1. Ni7 Rh1 (Fm-3m): DFT-PBEsol (remark: doubtful) magnetic moment 0.63 Bohr magnetons per atom
2. L10 CoPt (P4/mmm), under uniaxial strain of +0.5% in the [001] direction: hybrid DFT (HSE06) magnetic moment 1.25 Bohr magnetons per atom; vs experimental value: unstrained CoPt (P4/mmm): net moment 1.2 μB/atom
3. Se8 Sn3 V1 (P-3m1): rMGGAC magnetic moment 0.09 Bohr magnetons per atom
4. Mn1 S4 Ti2 (C2/m), at a pressure of 2 GPa: DFT (r2SCAN) magnetic moment 0.47 Bohr magnetons per atom
5. MnPt2Se6 (C2/m), spins ferromagnetic: r2SCAN+rVV10 magnetic moment 0.33 Bohr magnetons per atom
6. Mn2P2O7 (C2/m), on the lattice of Co2P2O7: DFT (LDA) magnetic moment 0.91 Bohr magnetons per atom
7. 2H-VTe2 (P63/mmc), fixed TaTe2 cell: r2SCAN+D3(BJ) magnetic moment 0.34 Bohr magnetons per atom
8. Ag1 Co3 Ni4 (P4/mmm): DFT-PBEsol magnetic moment 0.93 Bohr magnetons per atom
9. NbRu2Al6 (Fmmm): DFT-PBEsol magnetic moment 0.06 Bohr magnetons per atom
10. Ba1 O3 V1 (Pm-3m), under uniaxial strain of +1.5% in the [111] direction: LAK (remark: doubtful) magnetic moment 0.20 Bohr magnetons per atom
11. Ag8 Fe1 (I4/mmm): PBEsol+SOC (remark: not the ground state) magnetic moment 0.33 Bohr magnetons per atom
12. Fe2 Pd7 (P-62m), fixed Fe2Ni7 cell: DFT-PBEsol magnetic moment 0.86 Bohr magnetons per atom
13. Cr1 Cu1 S2 (P63/mmc): hybrid DFT (HSE06) magnetic moment 0.75 Bohr magnetons per atom
14. CsFeSb (P4/nmm): PBEsol+SOC magnetic moment 0.00 Bohr magnetons per atom
15. Cd12 V1 (Im-3): DFT-PBEsol magnetic moment 0.20 Bohr magnetons per atom
16. Fe1 Ir3 (Pm-3m): hybrid DFT (HSE06) magnetic moment 0.99 Bohr magnetons per atom
17. Al2 Ir1 Mn2 Pt1 Ru2 (P-4m2), fixed Mn2IrCo2PtAl2 cell: DFT (LDA) magnetic moment 0.88 Bohr magnetons per atom
18. CsMn4O5F (P-4m2): DFT (r2SCAN) magnetic moment 0.00 Bohr magnetons per atom
19. Co2CuIn2 (I4/mmm), -2.4% uniaxial strain along [100]: DFT (r2SCAN) magnetic moment 0.70 Bohr magnetons per atom
20. KMnF3 (I4/mcm), +1.5% uniaxial strain along [001]: DFT-PBEsol (remark: not the ground state) magnetic moment 1.00 Bohr magnetons per atom
21. Co5 Fe1 Ni6 (Immm): DFT-PBEsol magnetic moment 1.24 Bohr magnetons per atom
22. MnNi6Ga (P4/mmm): r2SCAN+SOC magnetic moment 0.78 Bohr magnetons per atom
23. Ba1 Co4 O8 Sr1 (P-3), under uniaxial strain of +1.5% in the [0001] direction: BLYP magnetic moment 0.00 Bohr magnetons per atom
24. CsMnOSe (P4/nmm), on the lattice of TlMnOSe: BEEF-vdW magnetic moment 1.00 Bohr magnetons per atom